Simulation summary

At the DFT-PBEsol level, ZrNb5N6 (R32, no. 155) shows a density of states within about 0.4 eV of the Fermi level of 0.294 states/eV per atom.

According to hybrid DFT (HSE06), Sc3RuGa2Al3 (P-62m, no. 189) (remark: doubtful: it includes the strain energy of another functional's geometry) has a formation energy of -0.8 eV/atom.

According to r2SCAN-L, Cl substituting for O in Sc2AsO (R-3m) (14.3% Cl) has a density of states within about 0.4 eV of the Fermi level of 0.381 states/eV per atom.

At the DFT-PBEsol level, VSn2 (I4/mcm) shows a volume of 20 Å³/atom. Experiment gives VSn2 (Fddd) a volume of 20.24 Å³/atom (diffraction).

According to rVV10, a two-dimensional structure of SrS2O6 (R3, no. 146) (2-layer) has an ionization potential of 8.1 eV.

At the SevenNet-0 (machine-learned potential) level, SrCaZn2Cl8 (I-4, no. 82) shows a shear modulus (Hill average) of 12.05 GPa, a Young's modulus (Hill average) of 32.23 GPa, a highest zone-centre vibration of the computed cell of 275.5 cm⁻¹, an energy of mixing from SrZnCl4 and CaZnCl4 in the I41/a structure of 2.239 meV/atom, a Poisson's ratio (Hill average) of 0.337 and a longitudinal speed of sound in a polycrystal of 4.076 km/s.

According to MGGAC, Be3CuSe2Te2 (C2, no. 5) has a density of states within about 0.4 eV of the Fermi level of 0.481 states/eV per atom.

According to HSEsol, the (100) surface of MnAu2Ag (I-4m2) (4.0 Å film) has a theoretical band gap of 0.0 eV.

At the DFT-PBEsol level, the (11-20) facet of LaRuCo2 (R3m, no. 160) (4.1 Å thick film) shows a surface energy of 1.9 J/m2.

At the DFT-PBEsol level, a sheet of In3Ga3SSe5 shows an electron affinity of 4.2 eV.

At the PET-OMAD-S (machine-learned potential) level, the (110) facet of Ge2STe (P2_1/m, no. 11) (6.6 Å thick film) shows a surface energy of 0.3 J/m2.

At the r2SCAN+rVV10 level, zinc-site gold (Au_Zn) in stannite Cu2ZnSiTe4 (I-42m, no. 121) (substituted fraction x = 1/4) shows a theoretical widest gap near the Fermi level of 0.409 eV and a theoretical gap between filled and empty levels of 0.000 eV. Experimentally, undoped Cu2ZnSiTe4 (tetragonal, I-42m) has a band gap of 1.47 eV.